Computed values

HISS gives alpha2-AlTi3 ((10-10) plane strained biaxially by -2.4%) a volume of 15.9 Å³ per atom. Measurements on unstrained AlTi3 (P63/mmc) find a volume of 16.72 Å³/atom (300 K, diffraction).
BEEF-vdW predicts that C10H22 (P-1) (remark: doubtful) has a hole mass (harmonic mean over directions) of 2.166 m_e.
SevenNet-l3i5 (machine-learned potential) gives SSn5Te4 (R3m, rhombohedral) ((11-20) in-plane biaxial strain of +3%, no out-of-plane cell relaxation) an energy relative to the unstrained cell of 13.46 meV/atom and a mean in-plane stress, positive in tension of 2.029 GPa.
PBEsol gives EuNiGe3 (I4mm) (remark: doubtful: the average over energy may be far from the value at the Fermi level itself, and can even change the other way) a density of states within about 0.2 eV of the Fermi level of 0.664 states/eV per atom and a spin polarisation near the Fermi level of 50.42 %.